Simulation summary

r2SCAN predicts that Ag2HgGeTe4 (I-4) (under biaxial strain of -0.75% in the (001) plane) has an elastic strain energy of 0.437 meV atom⁻¹ and a mean biaxial stress (tension positive) of -0.300 GPa. r2SCAN+D3(BJ) predicts that BiSAt (P21/m) ([100] axis strained uniaxially by +1.5%) has a lowest zone-center optical phonon frequency (negative if imaginary) of 37.59 cm^-1. LDA gives Ti2NiPd5 (I4/mmm) (remark: doubtful: it includes the strain energy of another functional's geometry) an enthalpy of mixing ΔH_mix from the Pm-3m end members TiNi3 and TiPd3 of 28.12 meV atom⁻¹. LC-ωPBE predicts that Li2SrI4 (C2/m) has a cell volume per atom of 39.0 Å³/atom. r2SCAN gives BN (F-43m) (+3% shear strain between [110] and [001]) (remark: without LO-TO splitting) a maximum zone-center phonon frequency (no LO-TO splitting) of 1084 cm^-1. Experiment gives unstrained BN (zinc blende, F-43m) a highest zone-centre phonon of 1055 cm⁻¹ (UV Raman). GW (G0W0@HSE06) gives ScAuTe2 (R-3m) a computed band gap of 1.52 eV. HSE06 predicts that ZnZr (P-3m1) has a cell volume per atom of 20.1 Å³/atom. As measured, ZnZr (Pm-3m) has a volume of 18.56 Å³/atom (diffraction). SevenNet-l3i5 (machine-learned potential) gives V5Ir (Cmmm) (remark: without LO-TO splitting) a maximum zone-center phonon frequency (no LO-TO splitting) of 283 cm^-1. HSE06 predicts that Cs2Ag2TiTe4 (C222) (remark: doubtful: it includes the strain energy of another functional's geometry) has a formation enthalpy of -0.88 eV atom⁻¹. PBEsol gives ZrTa2W (P4/mmm) a directionally averaged resistivity–mean free path product of 6.173 10⁻¹⁶ Ω m², a (ρλ)_ab of 5.125 10⁻¹⁶ Ω m², a ρλ along the c-axis of 10.44 10⁻¹⁶ Ω m², a ν (Hill average) of 0.409, a polycrystalline P-wave velocity of 3.882 km/s and a transverse wave speed cT in a polycrystalline solid of 1.522 km/s. PBEsol gives Ti2TaAu (Ama2) a lowest zone-center optical phonon frequency (negative if imaginary) of 91.91 cm^-1, an e-ph coupling constant of 0.386 and an electron mean free path λ (300 K) of 4.541 nm. r2SCAN predicts that Y3NiLi2Al3 (P-62m) (on the lattice of Y3NiZn2Al3) (remark: doubtful: a missing or small moment may come from starting with too little spin, or none) has a N(E) within ~0.2 eV of EF of 0.874 states/eV per atom. PBEsol gives Rb3ScAl2Sb3H3 (R3) a Voigt–Reuss–Hill shear modulus of 11.22 GPa, a VRH Young's modulus of 29.13 GPa, an ω_max(Γ) of the simulation cell of 1566 cm^-1, an enthalpy of mixing ΔH_mix from the P3m1 end members RbScSbH and RbAlSbH of 17.27 meV atom⁻¹, a ν (Hill average) of 0.298 and a polycrystalline P-wave velocity of 3.275 km/s. HSE06 gives PdNi2Al (P4/mmm) (pressure: 2.5 GPa) (remark: without LO-TO splitting) a maximum zone-center phonon frequency (no LO-TO splitting) of 301 cm^-1. r2SCAN predicts that Ga2AlN2As (P3m1) has an ab-plane electron-phonon resistivity at 300 K of 32.11 μΩ·cm, a phonon-limited resistivity along the c axis at 300 K of 56.65 μΩ·cm, an e-ph coupling constant of 0.241 and an electron mean free path λ (300 K) of 17.51 nm. r2SCAN gives Ba2MgCd3Ge4 (C222) (-0.5% biaxial strain in the (001) plane) a lowest zone-center optical phonon frequency (negative if imaginary) of 40.43 cm^-1. PET-OMat-S (machine-learned potential) gives Y2CuGa (Fm-3m) a lowest zone-center optical phonon frequency (negative if imaginary) of 63.93 cm^-1. r2SCAN predicts that TaV2SiC4 (P3m1) has a cell volume per atom of 11.8 Å³/atom. N12 predicts that Na2Mg2AsSb (P4mm) (remark: without LO-TO splitting) has a maximum zone-center phonon frequency (no LO-TO splitting) of 296 cm^-1. SevenNet-0 (machine-learned potential) predicts that InScZnO4 (R3m) has a single-crystal elastic constant C44 of 46.57 GPa, a ν (Hill average) of 0.351, a polycrystalline P-wave velocity of 6.340 km/s, a transverse wave speed cT in a polycrystalline solid of 3.036 km/s and a Debye temperature derived from elastic moduli of 431.5 K. HSE06 gives TaHfInC (P-6m2) a lowest zone-center optical phonon frequency (negative if imaginary) of 52.50 cm^-1. HSE06 gives ordered Ga0.5Al0.5As (P2/m) (in the unit cell of GaAlP2) a computed band gap of 0.51 eV. r2SCAN predicts that V2Rh3 (Immm) (pressure: 4 GPa) has a computed band gap of 0.00 eV. PBEsol gives Rb2CsTeH (P4/mmm) (remark: without LO-TO splitting) a maximum zone-center phonon frequency (no LO-TO splitting) of 695 cm^-1. B3LYP+SOC gives BaSrN6Cl2 (Pm) a computed band gap of 5.79 eV. HSEsol predicts that Hf2ZrIr6Pt3 (C2/m) ((001)-plane biaxial strain: +1.5%, cell clamped out of plane) has a computed band gap of 0.00 eV. HISS predicts that HfTaN (Cmmm) has a computed band gap of 0.00 eV. r2SCAN predicts that CdGeN2 (I-42d) has a formation enthalpy of -0.10 eV atom⁻¹. HSE06 gives In3Ga5P2As6 (R3m) (under biaxial strain of +0.8% in the (0001) plane) a cell volume per atom of 24.6 Å³/atom. rVV10 predicts that Ti3S2Se4 (P3m1) has a formation enthalpy of -1.21 eV atom⁻¹. PET-OMAD-S (machine-learned potential) predicts that LaAuZn3 (I4mm) has a single-crystal elastic constant C11 of 77.68 GPa, a single-crystal elastic constant C12 of 78.22 GPa, a single-crystal elastic constant C13 of 75.33 GPa, a single-crystal elastic constant C33 of 104.6 GPa and a single-crystal elastic constant C44 of 31.34 GPa. HSE06 predicts that BaCO3 (C2/m) has a computed smallest direct gap of 6.012 eV.